Computed values

Q: What does r2SCAN give for AgCu2PSe4 [I-42m]?
A: The average second-order on-site IFC of Ag atoms is 47 N/m, the average second-order on-site IFC of Cu atoms is 61 N/m, the average second-order on-site IFC of P atoms is 212 N/m and the average second-order on-site IFC of Se atoms is 128 N/m.

Q: What does r2SCAN+rVV10 give for Ag1 S1 Sr1 Te2 Y1 [Cmcm, orthorhombic] (at 300 K)?
A: The κ_L along a in a single 100 nm grain is 1.7 W/m-K, the phonon thermal conductivity in the b direction inside one 100 nm grain is 0.93 W/m-K and the intragranular κ_lat along the c axis (grain size 100 nm) is 1.2 W/m-K.

Q: What does r2SCAN give for the Pt 4f core level of Nb-Pt compound Nb2Pt [P42/mnm, tetragonal] (reference: platinum, in space group 225)?
A: The XPS binding energy referenced to E_F is 72.22 eV, the shift in binding energy is 1.15 eV, the initial-state core-level shift is 0.80 eV and the final-state part of the XPS binding energy shift is 0.35 eV.

Q: What does HSE06 + SOC give for Zn2GeSiAs4 [I-4]?
A: The 900 K thermoelectric power (TEP) without doping is -222 uV/K.

Task: estimate the r2SCAN + SOC result for free carriers (electrons) in Ge1 Si2 Sn1 [I-42d, tetragonal] (remark: The undoped crystal's own electrons and holes change the coefficient by 10 μV/K or more up to 10¹⁹ per cm³ at 900 K, and the second set's often at heavier doping and lower temperature too. Those values hang on the gap, and on giving electrons and holes the same relaxation time. r2SCAN usually makes a gap too narrow. HSE06 gives these bands a gap of 0.97 eV).
Answer: peak thermoelectric power factor per relaxation time at 300 K for a thermopower magnitude of 100 μV/K or more 16 ×10¹⁰ W/(m K² s) and peak thermoelectric power factor per relaxation time at 600 K for a thermopower magnitude of 100 μV/K or more 74 ×10¹⁰ W/(m K² s)

Q: What does r2SCAN + SOC give for free carriers (electrons) in L12 TaIr3 (remark: The undoped crystal's own electrons and holes change the coefficient by 10 μV/K or more up to 10²¹ per cm³ at 300 K, up to 10²¹ at 600 K and up to 10²¹ at 900 K, and the second set's often at heavier doping and lower temperature too. Those values hang on the overlap, and on giving electrons and holes the same relaxation time)?
A: The thermoelectric power (TEP) at 900 K with doping of 1e+18 per cubic centimetre is -2 uV/K, the thermoelectric power (TEP) at 900 K with doping of 1e+19 per cubic centimetre is -2 uV/K, the thermoelectric power (TEP) at 900 K with doping of 1e+20 per cubic centimetre is -2 uV/K and the thermoelectric power (TEP) at 900 K with doping of 1e+21 per cubic centimetre is -2 uV/K.

Task: estimate the r2SCAN result for Mg1 O4 Te1 [P2/c, monoclinic].
Answer: mean vibrational wavenumber of the Mg sublattice 316 cm⁻¹, mean vibrational wavenumber of the Te sublattice 256 cm⁻¹ and mean vibrational wavenumber of the O sublattice 485 cm⁻¹

Q: What does r2SCAN+rVV10 give for rubidium silver vanadium selenide (Rb2AgVSe4) [Fddd, orthorhombic]?
A: The rms displacement of Rb along the a axis at 298 K is 0.200 angstrom, the rms vibrational amplitude of Rb in the b direction at 298 K is 0.189 angstrom, the root-mean-square displacement of rubidium along the c axis at 298 K is 0.157 angstrom, the rms displacement of Ag along the a axis at 298 K is 0.114 angstrom, the rms vibrational amplitude of Ag in the b direction at 298 K is 0.177 angstrom and the root-mean-square displacement of silver along the c axis at 298 K is 0.213 angstrom.

Q: What does r2SCAN give for B2 O5 Sr1 Zn1 [C2, monoclinic] (at 600 K)?
A: The lattice component of thermal conductivity (κ_l) is 1.6 W/m-K, the phonon thermal conductivity of the isotopically pure crystal is 1.7 W/m-K, the κ_ph with boundary scattering for 100 nm grains is 1.5 W/m-K, the lattice component of thermal diffusivity is 0.56 mm²/s, the ρc_v is 2.96 MJ/(m³ K) and the anharmonic phonon linewidth as a percentage of phonon frequency (weighted by heat capacity) is 7.7.

Task: estimate the HSE06 + SOC result for holes in AuAsS [Pca21].
Answer: thermoelectric power (TEP) at 600 K with doping of 1e+18 per cubic centimetre 637 uV/K, thermoelectric power (TEP) at 600 K with doping of 1e+19 per cubic centimetre 440 uV/K, thermoelectric power (TEP) at 600 K with doping of 1e+20 per cubic centimetre 246 uV/K and thermoelectric power (TEP) at 600 K with doping of 1e+21 per cubic centimetre 77 uV/K

Task: estimate the r2SCAN result for Pb2SmAl3O8 [Pn-3m].
Answer: conduction-band Fröhlich electron–phonon coupling constant 3.46, e⁻ polaron binding energy 159 meV, effective mass of the electron polaron 1.7 mₑ, Fröhlich polaron coupling constant for holes 6.39 and averaged LO-phonon energy E_LO 44 meV

Task: estimate the r2SCAN result for Ge1 O1 Se2 Sr1 [P212121, orthorhombic].
Answer: upper limit of the phonon spectrum 802 cm⁻¹, maximum ω_LO(Γ) 802 cm⁻¹, average phonon frequency ⟨ω⟩ 216 cm⁻¹, Debye temp. (from avg. phonon frequency) 413 K, maximum phonon gap width Δω_max 161 cm⁻¹ and phonon zero-point energy E_ZP 40.1 meV/atom

Task: estimate the r2SCAN+U result for cubic LaTiO3 [Pm-3m].
Answer: volume 12 Å3/atom
Measurements on it find a volume of 12.05 Å³/atom (diffraction).

Task: estimate the r2SCAN + SOC result for mobile holes (h⁺) in strontium zinc hafnium nitride (SrZnHf2N4) [Cmcm, orthorhombic] (remark: The undoped crystal's own electrons and holes change the coefficient by 10 μV/K or more up to 10¹⁸ per cm³ at 900 K, and the second set's often at heavier doping and lower temperature too. Those values hang on the gap, and on giving electrons and holes the same relaxation time. r2SCAN usually makes a gap too narrow. HSE06 gives these bands a gap of 1.57 eV).
Answer: max. power factor/τ (T = 300 K) 15 ×10¹⁰ W/(m K² s), max. power factor/τ (T = 600 K) 32 ×10¹⁰ W/(m K² s) and max. power factor/τ (T = 900 K) 45 ×10¹⁰ W/(m K² s)

Task: estimate the r2SCAN+rVV10 result for chromium hafnium selenide (CrHf3Se8) [R-3m, rhombohedral] (at 300 K).
Answer: median heat-carrier speed in the most thermally conductive direction 1.9 km/s and median lifetime of heat-carrying phonons along the direction of highest thermal conductivity 30 ps

Task: estimate the r2SCAN result for zinc beryllium sulfide (ZnBeS2) [R3m, rhombohedral] (at 300 K).
Answer: lattice component of thermal conductivity (κ_l) 26 W/m-K, phonon thermal conductivity of the isotopically pure crystal 28 W/m-K, κ_ph with boundary scattering for 100 nm grains 12 W/m-K, lattice component of thermal diffusivity 13 mm²/s, ρc_v 2.02 MJ/(m³ K) and anharmonic phonon linewidth as a percentage of phonon frequency (weighted by heat capacity) 0.77

Task: estimate the r2SCAN result for La2Pt2O5 [P42/m] (at 300 K).
Answer: median mean free path of heat-carrying phonons 52 nm, median group velocity of heat-carrying phonons 2.4 km/s and median heat-carrier lifetime 22 ps

Task: estimate the r2SCAN+rVV10 result for As1 Ge1 P1 Si1 [P3m1, trigonal].
Answer: upper limit of the phonon spectrum 474 cm⁻¹, maximum ω_LO(Γ) 473 cm⁻¹, average phonon frequency ⟨ω⟩ 248 cm⁻¹, Debye temp. (from avg. phonon frequency) 476 K, maximum phonon gap width Δω_max 57 cm⁻¹ and phonon zero-point energy E_ZP 46.1 meV/atom

Task: estimate the r2SCAN result for calcium bismuth oxide (Ca2Bi2O7) [Imma, orthorhombic].
Answer: volume 14 Å3/atom

Q: What does r2SCAN and r2SCAN+rVV10 give for Mg5 Se4 Te1 [P3m1, trigonal]?
A: The largest ω_LO among the polar modes is 337 cm⁻¹.

Task: estimate the r2SCAN + SOC result for the Ca-Ag-Bi compound CaAgBi [P63/mmc, hexagonal] (remark: The undoped crystal's own electrons and holes change the coefficient by 10 μV/K or more up to 10²⁰ per cm³ at 300 K, up to 10²⁰ at 600 K and up to 10²⁰ at 900 K, and the second set's often at heavier doping and lower temperature too. Those values, of which some even have their sign reversed, hang on the overlap, and on giving electrons and holes the same relaxation time. r2SCAN can close a real gap. HSE06 gives these bands no gap).
Answer: relaxation-time-normalized electrical conductivity of the undoped crystal at 300 K 34 ×10¹⁸ per Ω m s, relaxation-time-normalized electrical conductivity of the undoped crystal at 600 K 35 ×10¹⁸ per Ω m s and relaxation-time-normalized electrical conductivity of the undoped crystal at 900 K 39 ×10¹⁸ per Ω m s

Task: estimate the r2SCAN+rVV10 result for Ca3BiN [P63/mmc].
Answer: root-mean-square displacement of calcium along the c axis at 298 K 0.116 angstrom, r.m.s. amplitude of thermal vibration of Ca transverse to the c-axis at T = 298 K 0.100 angstrom, root-mean-square displacement of bismuth along the c axis at 298 K 0.128 angstrom, r.m.s. amplitude of thermal vibration of Bi transverse to the c-axis at T = 298 K 0.097 angstrom, root-mean-square displacement of nitrogen along the c axis at 298 K 0.098 angstrom and r.m.s. amplitude of thermal vibration of N transverse to the c-axis at T = 298 K 0.095 angstrom

Task: estimate the r2SCAN result for Ba4Ta2O9 [P63/m].
Answer: conduction-band Fröhlich electron–phonon coupling constant 3.83, e⁻ polaron binding energy 201 meV, effective mass of the electron polaron 2.6 mₑ and averaged LO-phonon energy E_LO 50 meV

Q: What does r2SCAN + SOC give for mobile holes (h⁺) in lithium hexatitanate [C2/m, monoclinic] (remark: The holes are so heavy that they may hop rather than move in bands, which the calculation assumes)?
A: The thermoelectric power (TEP) at 900 K with doping of 1e+18 per cubic centimetre is 870 uV/K, the thermoelectric power (TEP) at 900 K with doping of 1e+19 per cubic centimetre is 672 uV/K, the thermoelectric power (TEP) at 900 K with doping of 1e+20 per cubic centimetre is 474 uV/K and the thermoelectric power (TEP) at 900 K with doping of 1e+21 per cubic centimetre is 276 uV/K.

Q: What does r2SCAN give for scandium niobate [C2/m, monoclinic] (at 600 K)?
A: The κ_ph ∥ a is 3.9 W/m-K, the κ_L,b is 6.8 W/m-K and the lattice thermal conductivity along the c axis is 3.6 W/m-K.

Q: What does r2SCAN+rVV10 give for indium sulfide [Imm2, orthorhombic] (remark: without LO-TO splitting)?
A: The ω_max(Γ) is 360 cm⁻¹.
Experiment gives In2S3 (tetragonal defect spinel, I41/amd) a highest zone-centre phonon of 367 cm⁻¹ (Raman scattering).

Q: What does r2SCAN + SOC give for holes in zavaritskite (BiOF) [P4/nmm]?
A: The max. power factor/τ (T = 300 K) is 13 ×10¹⁰ W/(m K² s), the max. power factor/τ (T = 600 K) is 32 ×10¹⁰ W/(m K² s) and the max. power factor/τ (T = 900 K) is 48 ×10¹⁰ W/(m K² s).

Q: What does r2SCAN + SOC give for mobile holes (h⁺) in Cs1 Ge1 S5 Ta1 [P-1, triclinic] (remark: The undoped crystal's own electrons and holes change the coefficient by 10 μV/K or more up to 10¹⁸ per cm³ at 900 K, and the second set's often at heavier doping and lower temperature too. Those values hang on the gap, and on giving electrons and holes the same relaxation time. r2SCAN usually makes a gap too narrow. HSE06 gives these bands a gap of 1.70 eV)?
A: The thermoelectric power (TEP) at 600 K with doping of 1e+18 per cubic centimetre is 739 uV/K, the thermoelectric power (TEP) at 600 K with doping of 1e+19 per cubic centimetre is 541 uV/K, the thermoelectric power (TEP) at 600 K with doping of 1e+20 per cubic centimetre is 344 uV/K and the thermoelectric power (TEP) at 600 K with doping of 1e+21 per cubic centimetre is 159 uV/K.

Q: What does HSE06 give for Rb3Lu(PO4)2 [P-3m1]?
A: The clamped-ion dielectric permittivity ε(∞) is 2.59, the RI is 1.61, the birefringence is 0.032, the R (below E_g) is 0.055 and the electronic polarizability α_e is 18.5 Å³ per formula unit.

Q: What does r2SCAN give for Zn2NCl [Pna21] (remark: has imaginary modes)?
A: The upper limit of the phonon spectrum is 765 cm⁻¹ and the maximum ω_LO(Γ) is 765 cm⁻¹.

Q: What does r2SCAN+rVV10 give for barium hexaselenohypodiphosphate [P21/c, monoclinic] (at 300 K)?
A: The frequency at 50% cumulative lattice thermal conductivity for 100 nm grains is 28 cm⁻¹ and the frequency at 90% cumulative lattice thermal conductivity for 100 nm grains is 77 cm⁻¹.

Task: estimate the r2SCAN result for La2Ti2SiO9 [C2/m].
Answer: volume 12 Å3/atom
When it is measured, the volume is 12.42 Å³/atom (diffraction).